Calculated properties

| Formula | Symmetry | System | Method | Remark | Maximum zone-center phonon frequency (no LO-TO splitting) [1/cm] | measured |
|---|---|---|---|---|---|---|
| ZrMoSi₂ | Pmm2, no. 25 | - | PET-OMAD-S (machine-learned potential) | without LO-TO splitting | 414 | - |
| RbSbTe₂ | R3̄m, no. 166 | - | GGA-PBEsol | without LO-TO splitting | 154 | - |
| Li₃SbS₃Te | R3m, no. 160 | - | SevenNet-0 (machine-learned potential) | without LO-TO splitting | 369 | - |
| α-nitrogen | Pa3̄, no. 205 | pressurized to 3 GPa | rVV10 | without LO-TO splitting | 2332 | N2 (Pa-3) at ambient pressure: highest zone-centre phonon 2328 cm⁻¹ (Raman) |
| Sc₉Hf₂Zr | Immm, no. 71 | -2.25% strain applied along the [010] axis | r²SCAN | without LO-TO splitting | 212 | - |
| YAlGa | P6̄m2, no. 187 | - | PET-OMat-S (machine-learned potential) | without LO-TO splitting | 318 | - |
| Y₂Cu₆B | Fm3̄m, no. 225 | - | SevenNet-l3i5 (machine-learned potential) | without LO-TO splitting | 327 | - |
| stannite-type Cu₂CdSnTe₄ | - | +1.6% strain applied along the [001] axis | MACE-MPA-0 (machine-learned potential) | without LO-TO splitting | 172 | unstrained Cu2CdSnTe4 (I-42m): highest zone-centre phonon 196 cm⁻¹ (powder, Raman) |
| nickel monoboride | Cmcm, no. 63 | applied [100]–[010] shear of +6.75% | HSEsol | without LO-TO splitting | 802 | - |
| MgPd₅ | Cmmm, no. 65 | pressurized to 1.5 GPa | HSE | without LO-TO splitting | 258 | - |
| Al₂NP | R3m, no. 160 | pressurized to 7.5 GPa | GGA-PBEsol | without LO-TO splitting | 679 | - |
| HfAuAl | F-43m | - | PBEsol0 | without LO-TO splitting | 274 | - |
| CaAl₂Te₄ | P4/nbm, no. 125 | +1% (001) biaxial strain, out-of-plane dimension fixed | r²SCAN | without LO-TO splitting | 369 | - |
| ordered Cd₀.₇₅Zn₀.₂₅Te | Amm2, no. 38 | - | GGA-PBEsol | without LO-TO splitting | 165 | - |
| tetragonal TaNi₃ | - | biaxial ε∥ = -3.6%, (001) plane | HISS | without LO-TO splitting | 309 | - |
| Te | P3121 | +0.5% uniaxial strain along [0001] | PBEsol+D3 | doubtful: it relaxed to a cell whose proportions differ from the given one's by over 8%; without LO-TO splitting | 127 | unstrained Te (trigonal, P3121): highest zone-centre phonon 140 cm⁻¹ (300 K, Raman scattering) |
| dimolybdenum nitride | P3̄1m, no. 162 | - | GGA-PBEsol | without LO-TO splitting | 625 | - |
| Ga₄AlAs₃N₂ | C2, no. 5 | pressurized to 16 GPa | GGA-PBEsol | without LO-TO splitting | 718 | - |
| Ag₂HgGeSe₂Te₂ | Fmm2, no. 42 | - | GGA-PBEsol | without LO-TO splitting | 236 | - |
| RuAuZn₂ | P4/mmm, no. 123 | - | HSE | without LO-TO splitting | 225 | - |
| Sn₅GeSi₄C₂ | Cm, no. 8 | biaxial ε∥ = +1%, (001) plane | GGA-PBEsol | without LO-TO splitting | 771 | - |
| RaSnF₆ | R3̄, no. 148 | pressurized to 12 GPa | r2SCAN+D3(BJ) | without LO-TO splitting | 607 | - |
| CsKAgSb | P21/m | -3.6% biaxial strain in the (001) plane, other dimensions held | r²SCAN | without LO-TO splitting | 202 | - |
| Cu2HgSiS4 | Pc | +4.5% shear strain between [001] and [010] | CHGNet 0.3.0 (machine-learned potential) | without LO-TO splitting | 379 | - |